First-principles data

1. Rb₂AuCl (R3m): GGA-PBEsol static dielectric constant ε_0 6.1
2. ZrTi₂CuCd₂ (I4/mmm), on the lattice of ZrTi2CuIn2: r²SCAN wavenumber of the lowest-lying optical phonon at the Brillouin zone centre (negative if imaginary) 57.74 cm-1
3. hexagonal diamond elemental silicon, -3% biaxial strain in the (10-10) plane: GGA-PBEsol (remark: without LO-TO splitting) top zone-centre optical mode 522 cm-1; vs expt.: unstrained Si (4-layer polytype, P63/mmc): highest zone-centre phonon 516 cm⁻¹ (powder, Raman at room temperature)
4. MoRu₂Si (P4/mmm): SCAN+rVV10 D(E) averaged from about 0.2 eV below to about 0.2 eV above E_F 0.511 states/eV per atom, mean Fermi velocity ⟨v_F⟩ 5.681 10⁵ m/s
5. CsLaSe₂ (R3̄m): PET-OMAD-S (machine-learned potential) atomic volume 35.0 A^3/atom
6. RuW₃CN₃ (P6̄m2), on the lattice of NbW3CN3: HSE12 theoretical band gap 0.00 eV
7. Cs₂AuSb (Cmcm): GGA-PBEsol θ_D from elastic constants 87.78 K
8. Mg₃CuO₄ (Pm3̄m): r²SCAN+rVV10 D(E) averaged from about 0.4 eV below to about 0.4 eV above E_F 0.168 states/eV per atom
9. OsInOCl₄ (C2/m): DFT-LDA wavenumber of the lowest-lying optical phonon at the Brillouin zone centre (negative if imaginary) 53.84 cm-1
10. Sr2PdPtSn6 (Amm2): r²SCAN E_form -0.62 eV atom⁻¹
11. Ta₃Mn (Cmmm), on the lattice of W3Mn: r²SCAN+rVV10 theoretical band gap 0.00 eV
12. CsRb₂Ir₃S₆ (Cm): r²SCAN theoretical band gap 1.55 eV
13. Cu2STe (I-42d): r²SCAN calculated density 5.742 g/cm^3, mean nearest-neighbour (NN) spacing 2.311 angstrom, lattice parameter a 5.496 angstrom, c-axis lattice parameter 10.98 angstrom, average Cu-site bond length (4 nearest neighbors) 2.390 angstrom
14. CaScB4 (P6/mmm): PET-OMat-S (machine-learned potential) elastic tensor component C44 114.6 GPa, Poisson's ratio (Voigt–Reuss–Hill average) 0.132, aggregate compressional wave velocity V_P 10.15 km/s, transverse wave speed c_T in a polycrystalline solid 6.608 km/s, θ_D from elastic constants 966.6 K
15. Ba₂LaAsO₆ (C2/m): GGA-PBEsol (remark: doubtful) hole conductivity effective mass (directional harmonic mean) 1.664 m₀
16. Mg₆TeS₅ (Cm): PBEsol+D3 E_form -1.27 eV atom⁻¹